Computed values

formula	space group	case	theory	volume [Å³/atom]	experimental value
Fe2SnSi	Immm	-	r2SCAN	12.5	-
O3Rb2Te	No. 150	-	optB86b-vdW	22.6	O3Rb2Te (C2/m): volume 22.73 Å³/atom (diffraction)
AuI2In	No. 12	uniaxially strained by +0.5% along [100]	HSE06	42.4	-
Cs2MgPbTe4	No. 121	-	LDA+SOC	36.2	-